First-principles data

compound & space group & measured & theory & remark & magnetic moment [μB per atom] \\
\hline
KV$_3$Se$_3$ & P2$_1$/m & - & r²SCAN & the magnetic order is undecided & 0.32 \\
Li4P2O7 & P-1 & - & r²SCAN & - & 0.00 \\
NaMgAs & P4/nmm & - & r2SCAN+rVV10 & - & 0.00 \\
wurtzite CuI & - & - & r²SCAN & - & 0.00 \\
C$_6$H$_{14}$N$_4$ & P2$_1$/c & - & r2SCAN+rVV10 & - & 0.00 \\
CsGdS$_4$ & P4/nbm & - & r²SCAN & - & 0.00 \\
YAP (YAlO$_3$) & - & - & r²SCAN & - & 0.00 \\
Sr$_2$Sc$_2$O$_5$ & C2/m & - & r²SCAN & - & 0.00 \\
As16S17 & P2 & - & HSE06+D3 & - & 0.00 \\
LaCrGe3 & P63/mmc & saturation moment per atom = 0.25 μB (hexagonal) & r²SCAN & - & 0.00 \\
Th$_3$PbC$_2$ & P6$_3$/mmc & - & r²SCAN & - & 0.00 \\
Fe$_2$(C$_2$O$_4$)(HPO$_4$)$_2$·2H$_2$O & P-1 & - & r2SCAN+U+rVV10 & - & 0.00 \\
ZrZn$_2$Sn & P4/mmm & - & r²SCAN & - & 0.00 \\
Li$_2$B$_2$Se$_5$ & C2/c & - & r²SCAN & - & 0.00 \\
DyUN2 & R-3m & - & r²SCAN & 4f moments left out & 0.00 \\
TiMoRe$_2$ & Fm-3m & - & r²SCAN & - & 0.00 \\
ordered Mg$_{0.75}$Zn$_{0.25}$S & P-43m & - & r2SCAN+rVV10 & - & 0.00 \\
AgZn2AlO4 & I-42m & - & r²SCAN & - & 0.00 \\
TeBr & C2/m & - & r2SCAN+rVV10 & - & 0.00 \\
BaFe$_2$O$_4$ & Cmc2$_1$ & - & HSE & - & 0.00 \\
GdCoGa5 & P4/mmm & - & r²SCAN & - & 0.00 \\
Li$_2$(NH$_3$)$_8$Te$_2$ & P-1 & - & r2SCAN+rVV10 & - & 0.00 \\
Ba(N$_3$)Cl & P2$_1$/m & - & r²SCAN & - & 0.00 \\
TiVGaN & P6$_3$mc & - & r²SCAN & - & 0.00 \\